First-principles data

| Compound | Space group | Theory | Static dielectric constant | measured |
|---|---|---|---|---|
| ZnWO4 | P2/c | GGA-PBEsol | 18.9 | static permittivity 15 (microwave permittivity) |
| T′-phase neodymium cuprate | - | r²SCAN+D4, with HSE06's ε∞ | 16.0 | static permittivity 19.3 (single crystal, in the basal plane, 300 K, infrared reflectance) |
| stibiocolumbite (NbO4Sb) | - | DFT-LDA | 61.8 | - |
| scheelite strontium tungstate | - | r²SCAN | 8.7 | static permittivity 7.9 (ceramic, microwave frequency) |
| BaGd2O5Zn | Pnma | r²SCAN+rVV10, with HSE06's ε∞ | 19.9 | static permittivity 17.2 (ceramic, at 9.8 GHz) |
| BaGa2Ge2O8 | P21/c | HSE06+D3 | 7.0 | static permittivity 7 (P21/a, ceramic, at ~13 GHz, 98% dense) |
| lithium metagermanate | Cmc21 | r²SCANh | 6.3 | static permittivity 9.5 (single crystal, SAW substrate) |
| scheelite-type strontium molybdate | - | r²SCAN+rVV10 | 9.1 | static permittivity 9.49 (ceramic, microwave frequency) |
| copper metaborate | I-42d | r²SCAN+D4, with HSE06's ε∞ | 5.8 | static permittivity 5.3 (tetragonal, ceramic, 293 K, terahertz time domain spectroscopy) |
| yttrium orthovanadate | I41/amd | B3LYP | 11.7 | static permittivity 9.9 (polycrystal, microwave dielectric measurement) |
| euclase (AlBeHO5Si) | - | PBE+D3 | 6.8 | static permittivity 6.64 (a mean over directions, by parallel-plate capacitance, on a single crystal) |
| rock-salt silver chloride | - | r²SCAN+rVV10 | 10.0 | static permittivity 11.2 (298 K, at 1 MHz) |
| NaCl-type sodium bromide | - | DFT-LDA | 6.0 | static permittivity 5.99 (NaCl structure) |
| rock-salt CaO | Fm-3m | revPBE | 18.0 | static permittivity 12 (NaCl type) |
| SmNbO4 | C2/c | PBE0 | 20.3 | static permittivity 18.8 (ceramic, microwave frequency (GHz)) |
| 3C-silicon carbide | F-43m | GGA-PBE | 10.4 | static permittivity 9.7 (3C, 298 K) |
| CoTiO3 | R-3 | RPBE | 31.4 | static permittivity 19.5 (ceramic, at microwave frequency) |
| dysprosium gallium garnet | Ia-3d | RPBE | 15.7 | static permittivity 12.36 (two-terminal capacitance at 1 MHz) |
| dicalcium magnesium disilicate | P-421m | HSE | 11.5 | static permittivity 7.97 (along c, two-terminal capacitance at 1 MHz) |
| cubic ceria | - | PBE+D3 | 29.8 | static permittivity 26 (bulk) |
| Al2Mo3O12 | P21/c | HSE | 6.7 | - |
| orthorhombic perovskite lanthanum gallate | - | r²SCAN+D4 | 26.4 | static permittivity 26 (low-frequency dielectric measurement) |
| monoclinic lanthanum dititanate | - | BLYP | 59.7 | static permittivity 50 (ceramic) |
| CaTa4O11 | P6322 | GGA-PBE | 45.4 | static permittivity 30 (in the basal plane, LCR meter) |